{"compound": "quartz-type germanium oxide", "system": "neutral germanium vacancy, 27-atom supercell, Ge-rich conditions", "method": "PBE+D3", "remark": "doubtful: it includes the strain energy of another functional's geometry", "E_f [eV]": 10.93}
{"compound": "Cd2HfZrO6", "space_group": "R3", "method": "MACE-MPA-0 (machine-learned potential)", "bulk modulus K [GPa]": 164}
{"compound": "L10 CoNi", "space_group": "No. 123", "method": "r2SCAN meta-GGA", "density of states within about 0.2 eV of the Fermi energy [states/eV per atom]": 0.710, "avg. Fermi velocity vF [10⁵ m/s]": 4.394, "spin polarisation of the electronic states near the Fermi level [%]": -64.48, "maximum site-projected spin moment [μ_B]": 1.926, "experimental value": "CoNi (alloy, Fm-3m): ordered moment = 1.8 μB (for Co, neutron diffuse scattering)"}
{"compound": "Hf4Zr4C3N5", "space_group": "No. 1", "system": "neutral carbon vacancy (next to 3 Hf and 3 Zr), supercell size: 32 atoms", "method": "DFT (PBEsol)", "density of states within about 0.4 eV of the Fermi energy [states/eV per atom]": 0.269}
{"compound": "Sb4Te5Se", "space_group": "No. 8", "system": "(010) surface, thickness t = 4.2 Å", "method": "DFT (PBEsol)", "IP [eV]": 4.85}
{"compound": "Ru3Al", "space_group": "Immm", "method": "SevenNet-l3i5 (machine-learned potential)", "remark": "doubtful: it relaxed to a cell whose proportions differ from the given one's by over 8%", "lowest optical-branch frequency at the BZ center (negative for an imaginary mode) [cm-1]": -26.63}
{"compound": "WVS4", "space_group": "No. 38", "system": "neutral antisite vanadium on the tungsten sublattice, 24-atom supercell at -3% equibiaxial strain parallel to (10-10), pure elements as reservoirs", "method": "SevenNet-0 (machine-learned potential)", "remark": "doubtful: it includes the strain energy of another functional's geometry", "E_f [eV]": -0.11}
{"compound": "Ge2ScGaTe5", "space_group": "P3m1", "method": "rVV10", "mean atomic volume [Å³/atom]": 29.6}